Calculated properties

| compound | space group | case | method | remark | result | experiment |
|---|---|---|---|---|---|---|
| RaGaSiH | P63mc | - | r2SCAN meta-GGA | with a line 98% as strong at 1247 cm⁻¹ | position of the strongest IR band 867 cm⁻¹ | - |
| α-TiNI | Pmmn | - | HSE06+D3 | - | calculated E_g^dir 0.48 eV; mass density 5.31 g/cm^3; energy above the lowest-energy combination of other phases 32 meV per atom | - |
| brannerite-type MgV2O6 | C2/m | - | r2SCAN meta-GGA | - | heat of formation -2.66 eV per atom | formation enthalpy = -2208.3 kJ/mol (298 K) |
| A15 V3Ir | - | - | phonons alone in r2SCAN, at 300 K | - | electronic mean free path ℓ at T = 300 K calculated with r²SCAN 8.4 nm | - |
| indium molybdenum sulfide (InMoS2) | P-6m2 | - | vdW-DF3-opt2 | - | mass density 5.66 g/cm^3; electronic density of states at the Fermi level N(E_F) 0.418 per eV per atom | - |
| Ta2O5 | C2/m | temperature: 300 | Boltzmann equation in PET-MAD, on a structure that the potential relaxed and DFT didn't | - | MLIP-BTE ⟨κ_lat⟩ at 300 K 8.54 W m⁻¹ K⁻¹; lattice thermal conductivity along the most conductive direction at 300 K from the Boltzmann transport equation with a machine-learned potential 14.31 W m⁻¹ K⁻¹; MLIP-BTE phonon thermal conductivity at 300 K, minimised over all directions 4.17 W m⁻¹ K⁻¹; lattice thermal conductivity anisotropy ratio κ_max/κ_min at 300 K (BTE, machine-learned potential) 3.43; average isotopically pure lattice thermal conductivity at 300 K (BTE, machine-learning potential) 8.54 W m⁻¹ K⁻¹; average phonon linewidth-to-frequency ratio at 300 K from the Boltzmann transport equation with a machine-learned interatomic potential 4.0 % | Ta2O5 (phase not stated): thermal conductivity = 0.2 W/(m K) (thin film coating, photothermal displacement) |
| thallium tin sulfide (Tl4SnS3) | I4cm | - | r2SCAN meta-GGA | - | mass density 7.60 g/cm^3; energy above the lowest-energy combination of other phases 59 meV per atom; cohesive energy 2.95 eV per atom | Tl4SnS3 (P4/ncc): density = 7.85 g/cm³ (directly measured density) |
| SrCu4As2 | R-3m | - | r2SCAN meta-GGA | - | mass density 6.93 g/cm^3; energy above the lowest-energy combination of other phases 28 meV per atom; cohesive energy 3.71 eV per atom; electronic density of states at the Fermi level N(E_F) 0.21 per eV per atom | - |
| ZrAsBr | Pmmn | - | r2SCAN+D4 | - | conduction-band effective mass 1.16 m0 | - |
| sodium aluminum oxide (NaAlO2) | Fd-3m | gap: own, wavelength: 800, thickness: 500 | r2SCAN with independent particles and r2SCAN's gap | - | electronic contribution to the relative permittivity at the independent-particle level 2.48 | - |
| magnesium tin selenide (Mg2SnSe4) | Pnma | - | HSE06 hybrid DFT | - | calculated E_g^dir 2.37 eV | - |
| calcium copper oxide (CaCu2O3) | Pmmn | - | rev-vdW-DF2 | - | mass density 4.83 g/cm^3; energy above the lowest-energy combination of other phases 58 meV per atom; electronic density of states at the Fermi level N(E_F) 0.27 per eV per atom | - |
| Hg2TeO3 | Pma2 | - | r2SCAN meta-GGA | - | electronic contribution to the dielectric constant from r2SCAN 4.99 | - |
| Rb4WO5 | C2 | - | TASK | - | calculated min. direct gap minus E_g (TASK mGGA) 0.03 eV | - |
| HfSBr2 | Immm | - | r2SCAN+rVV10 | - | electron effective mass for density of states calculations 1.13 m0; lightest principal electron mass 0.31 m0; electron effective mass in the heaviest direction 4.70 m0; energy of the next band above the CBM at the same k-point, relative to the CBM 0.98 eV; hole DOS mass 1.88 m0; effective hole mass m_h* along the direction of smallest mass 0.29 m0 | - |
| SrTa2Cl12 | I4122 | no spin | r2SCAN+rVV10 | - | V/N 27.7 Å³/atom | - |
| Zr2NSe | P63/mmc | - | phonons alone in PBEsol, at 300 K | - | electron mean free path λ (300 K) 6.4 nm | - |
| Sc2GeI2 | R-3m | - | r2SCAN+rVV10 | - | magnetic moment 0.00 Bohr magnetons per atom | - |
| Ni2ZnGe | Fm-3m | - | r2SCAN meta-GGA | - | hyperbolic bandwidth 0.00 eV; chroma √(a*² + b*²) 8; L* 71; CIE a* -5; b* value -6; lowest principal plasma energy 6.96 eV | - |
| lead thorium telluride (PbThTe) | P4/nmm | - | DFT (PBEsol) | - | electrical resistivity at 300 K 11.9 micro-ohm cm | - |
| La4S2O4(SO4) | C222 | - | r2SCAN+D4 | - | heat of formation -2.91 eV per atom | - |
| hieratite (K2SiF6) | - | - | HSE06 hybrid DFT | - | calculated E_g 10.14 eV | optical gap = 9.6 eV (powder, 7.3 K, exciton peak in synchrotron VUV luminescence excitation spectrum) |
| palladium bromide (PdBr2) | Pnnm | - | r2SCAN+rVV10 | - | energy above the lowest-energy combination of other phases 30 meV per atom | - |
| cesium selenide (Cs2Se) | Fdd2 | - | HSE06 hybrid DFT | - | calculated E_g 2.81 eV | - |
| Ti7Ru4Cu4 | I4/mmm | - | r2SCAN meta-GGA | - | current spin polarisation (positive for majority spin) 0.0 %; lowest intraband plasma frequency over all polarization directions 0.89 eV; ħω_p (largest principal component) 3.61 eV; ρ × λ 21.1 10⁻¹⁶ Ω m²; resistivity × electron MFP, best axis 14.7 10⁻¹⁶ Ω m²; resistivity scaling figure of merit ρ_0 × λ (worst axis) 169.9 10⁻¹⁶ Ω m² | - |
| magnesium zinc tungsten nitride (Mg2ZnWN4) | Pmn21 | - | PBEsol, static, by perturbation theory | - | static Kurtz–Perry coefficient d_KP 5.48 pm/V; maximum static SHG coefficient for parallel polarizations 6.34 pm/V | - |
| Pd3Cd4Ga | I4/mcm | - | PBEsol, quasi-harmonic to first order | - | α_L (directional mean, 300 K, PBEsol) 16.2 ×10⁻⁶ K⁻¹; average linear thermal expansion coefficient from 300 to 1000 K calculated with PBEsol 16.5 ×10⁻⁶ K⁻¹; thermodynamic Gruneisen parameter γ_th from PBEsol at T = 300 K 2.23; thermal pressure coefficient αK_T at 300 K (PBEsol) 5.19 MPa/K | - |
| CrB-type VB | - | - | r2SCAN meta-GGA | - | mass density 5.72 g/cm^3; energy above the lowest-energy combination of other phases -56 meV per atom; cohesive energy 6.35 eV per atom; electronic density of states at the Fermi level N(E_F) 0.28 per eV per atom | density = 5.44 g/cm³ (CrB type, pycnometry) |
| MgGeSb2I4 | P3m1 | - | HSE06+D3 | - | magnetic moment 0.00 Bohr magnetons per atom | - |
| mercury bromide (HgBr2) | P-3m1 | - | HSE06 hybrid DFT | - | calculated E_g 2.65 eV | HgBr2 (Cmc21): band gap = 3.3 eV |
| Lu8Os3O12F24 | P-4m2 | - | HSE06 hybrid DFT | - | calculated E_g 5.18 eV | - |
| GeTeSe | I212121 | - | r2SCAN+rVV10 | - | calculated Kane parameter E_p for the transition across the lowest direct bandgap 0.02 eV; calculated energy of the absorption threshold above the fundamental gap 0.86 eV | - |